crystal & symmetry & case & theory & result & experiment \\
\hline
gadolinium thallium selenide GdTlSe$_2$ & R$\bar{3}$m, #166 & - & DFT (PBEsol) & a-axis lattice constant 4.149 Å; c 22.77 Å; theoretical density 7.623 g/cm^3; nearest-neighbor distance averaged over all atoms 2.971 Å & a = 4.23, c = 23.13 Å (α-NaFeO2 type); GdTlSe2 (monoclinic): density = 7.13 g/cm³ (X-ray) \\
beta-bismuth sesquioxide & - & -1% (001) biaxial strain & DFT (r2SCAN) & a-axis lattice constant 7.773 Å; c 5.646 Å; theoretical density 9.073 g/cm^3; nearest-neighbor distance averaged over all atoms 2.117 Å; shortest center-to-vertex distance in the O coordination polyhedron 2.107 Å; longest O–neighbour distance in the first coordination sphere 2.404 Å & unstrained Bi2O3 (β, P-421c): a = 7.743, c = 5.631 Å; unstrained Bi2O3 (β, tetragonal, P-421c): density = 9.14 g/cm³ \\
Ag5Al4 & Immm & - & DFT (r2SCAN) & a-axis lattice constant 3.880 Å; unit-cell edge length b 8.709 Å; c 8.726 Å; theoretical density 7.289 g/cm^3; nearest-neighbor distance averaged over all atoms 2.792 Å; shortest center-to-vertex distance in the Al coordination polyhedron 2.789 Å & - \\
intermetallic FeCoPd$_6$ & P4/mmm, #123 & -1.5% (001) biaxial strain & DFT (PBEsol) & a-axis lattice constant 3.752 Å; c 7.780 Å; theoretical density 11.42 g/cm^3; nearest-neighbor distance averaged over all atoms 2.653 Å; shortest center-to-vertex distance in the Co coordination polyhedron 2.653 Å; longest Co–neighbour distance in the first coordination sphere 2.699 Å & - \\
ordered Mg$_{0.5}$Cd$_{0.25}$Zn$_{0.25}$S & Cm, #8 & pressure: 3 GPa & DFT (r2SCAN) & a-axis lattice constant 6.829 Å; unit-cell edge length b 11.80 Å; c 13.01 Å; theoretical density 3.423 g/cm^3; nearest-neighbor distance averaged over all atoms 2.368 Å; shortest center-to-vertex distance in the Mg coordination polyhedron 2.392 Å & - \\
PdAuIn & I4mm & - & DFT (r2SCAN) & a-axis lattice constant 3.470 Å; c 8.831 Å; theoretical density 13.06 g/cm^3; nearest-neighbor distance averaged over all atoms 2.839 Å; shortest center-to-vertex distance in the Au coordination polyhedron 2.884 Å; longest Au–neighbour distance in the first coordination sphere 2.899 Å & - \\
ZrTiCu & P4/nmm & - & DFT (r2SCAN) & a-axis lattice constant 3.079 Å; c 10.87 Å; theoretical density 6.530 g/cm^3; nearest-neighbor distance averaged over all atoms 2.726 Å & - \\
Ga3AlSe3S & P3m1 & -1.5% biaxial strain in the (0001) plane & HSE06+D3 & a-axis lattice constant 3.653 Å; c 32.88 Å; theoretical density 4.414 g/cm^3; nearest-neighbor distance averaged over all atoms 2.405 Å; shortest center-to-vertex distance in the Ga coordination polyhedron 2.348 Å; longest Ga–neighbour distance in the first coordination sphere 2.503 Å & - \\
D019 Co$_3$W & - & -2.4% (0001) biaxial strain & DFT (PBEsol) & a-axis lattice constant 4.925 Å; c 4.103 Å; theoretical density 13.90 g/cm^3; nearest-neighbor distance averaged over all atoms 2.409 Å; shortest center-to-vertex distance in the Co coordination polyhedron 2.391 Å; longest Co–neighbour distance in the first coordination sphere 2.534 Å & unstrained Co3W (DO19, P63/mmc): a = 5.12, c = 4.12 Å \\
Cd$_4$S$_2$Se$_5$Zn$_3$ & R3m, #160 & - & DFT (r2SCAN) & a-axis lattice constant 3.851 Å; c 66.79 Å; theoretical density 6.418 g/cm^3; nearest-neighbor distance averaged over all atoms 2.708 Å & - \\
ordered In$_{0.75}$Ga$_{0.25}$P$_{0.25}$As$_{0.75}$ & Cm, #8 & -2% (001) biaxial strain & DFT (r2SCAN) & a-axis lattice constant 13.67 Å; unit-cell edge length b 4.120 Å; c 7.386 Å; theoretical density 5.412 g/cm^3; nearest-neighbor distance averaged over all atoms 2.499 Å; shortest center-to-vertex distance in the P coordination polyhedron 2.393 Å & - \\
trizinc divanadate & R$\bar{3}$m, #166 & - & hybrid DFT (HSE06) & a-axis lattice constant 6.016 Å; c 13.87 Å; theoretical density 4.883 g/cm^3; nearest-neighbor distance averaged over all atoms 1.784 Å; shortest center-to-vertex distance in the Zn coordination polyhedron 2.038 Å; longest Zn–neighbour distance in the first coordination sphere 2.159 Å & Zn3V2O8 (Cmce): density = 5000 kg/m³ \\
Y4Si5Ge & C2/m & -0.5% uniaxial strain along [001] & DFT (r2SCAN) & a-axis lattice constant 7.249 Å; unit-cell edge length b 8.460 Å; c 7.190 Å; theoretical density 4.669 g/cm^3; nearest-neighbor distance averaged over all atoms 2.679 Å; shortest center-to-vertex distance in the Si coordination polyhedron 2.400 Å & - \\
Nb8V & I4/mmm & - & DFT (r2SCAN) & a-axis lattice constant 9.813 Å; c 3.270 Å; theoretical density 8.375 g/cm^3; nearest-neighbor distance averaged over all atoms 2.794 Å; shortest center-to-vertex distance in the Nb coordination polyhedron 2.775 Å; longest Nb–neighbour distance in the first coordination sphere 3.322 Å & - \\
Ge$_5$S$_5$SeSn & P3m1, #156 & - & DFT (PBEsol) & a-axis lattice constant 3.824 Å; c 19.34 Å; theoretical density 4.890 g/cm^3; nearest-neighbor distance averaged over all atoms 2.614 Å; shortest center-to-vertex distance in the Sn coordination polyhedron 2.724 Å; longest Sn–neighbour distance in the first coordination sphere 2.724 Å & - \\
Hf$_3$S$_4$Te$_2$ & P3m1, #156 & - & r²SCAN+D3(BJ) & a-axis lattice constant 3.724 Å; c 18.66 Å; theoretical density 6.812 g/cm^3; nearest-neighbor distance averaged over all atoms 2.611 Å & - \\
yttrium lutetium copper carbide YLu$_3$Cu$_4$C$_4$ & Fmm2, #42 & - & DFT (r2SCAN) & a-axis lattice constant 7.432 Å; unit-cell edge length b 7.433 Å; c 13.07 Å; theoretical density 8.429 g/cm^3; nearest-neighbor distance averaged over all atoms 2.060 Å & - \\
NiIrCu6 & P4/mmm & - & DFT (r2SCAN) & a-axis lattice constant 5.159 Å; c 3.535 Å; theoretical density 11.15 g/cm^3; nearest-neighbor distance averaged over all atoms 2.522 Å; shortest center-to-vertex distance in the Ni coordination polyhedron 2.504 Å; longest Ni–neighbour distance in the first coordination sphere 2.580 Å & - \\
ordered LaPtSi$_{0.5}$Ge$_{1.5}$ & Amm2, #38 & +1.5% uniaxial strain parallel to [001] & DFT (r2SCAN) & a-axis lattice constant 4.358 Å; unit-cell edge length b 4.403 Å; c 17.42 Å; theoretical density 9.080 g/cm^3; nearest-neighbor distance averaged over all atoms 2.680 Å; shortest center-to-vertex distance in the Pt coordination polyhedron 2.386 Å & - \\
AsAu$_3$KNa$_2$P & Cm, #8 & ordered, space group R3m & DFT (PBEsol) & a-axis lattice constant 9.997 Å; unit-cell edge length b 5.768 Å; c 7.201 Å; theoretical density 7.051 g/cm^3; nearest-neighbor distance averaged over all atoms 2.696 Å & - \\
AgNiF4 & P21/c & spins parallel & DFT (PBEsol) & a-axis lattice constant 5.617 Å; unit-cell edge length b 4.882 Å; c 5.307 Å; theoretical density 5.646 g/cm^3; nearest-neighbor distance averaged over all atoms 1.953 Å & - \\
rock-salt cerium(III) nitride & - & -0.5% (111) biaxial strain & DFT (r2SCAN) & a-axis lattice constant 5.026 Å; theoretical density 8.063 g/cm^3; nearest-neighbor distance averaged over all atoms 2.513 Å; shortest center-to-vertex distance in the N coordination polyhedron 2.513 Å; longest N–neighbour distance in the first coordination sphere 2.513 Å; lattice strain perpendicular to the (111) planes 0.423 % & unstrained CeN (B1, Fm-3m): density = 8.08 g/cm³; unstrained CeN (NaCl type, Fm-3m): a = 5.023 Å \\
SrPdZnAs2 & I-4m2 & - & DFT (r2SCAN) & a-axis lattice constant 4.160 Å; c 11.92 Å; theoretical density 6.591 g/cm^3; nearest-neighbor distance averaged over all atoms 2.710 Å & - \\
strontium copper fluoride Sr$_2$CuF$_6$ & Cmce, #64 & +0.5% uniaxial strain parallel to [100] & DFT (r2SCAN) & a-axis lattice constant 16.51 Å; unit-cell edge length b 5.711 Å; c 5.709 Å; theoretical density 4.352 g/cm^3; nearest-neighbor distance averaged over all atoms 2.151 Å; shortest center-to-vertex distance in the Cu coordination polyhedron 1.894 Å & Sr2CuF6 (Cmce): a = 16.446, b = 5.708, c = 5.708 Å (diffraction, on the paper's own axes); unstrained Sr2CuF6 (P-4b2): density = 4.29 g/cm³ (powder, direct density measurement) \\